Computed values

Within the Hubbard-I limit (on PBEsol, with multiplets scaled to measurement), MoEuO$_{4}$Cl (space group P-1) is found to have a charge-transfer energy from the filled bands to the 4f shell of 3.0 eV and a valence of the lanthanide in the Hubbard-I limit of 3.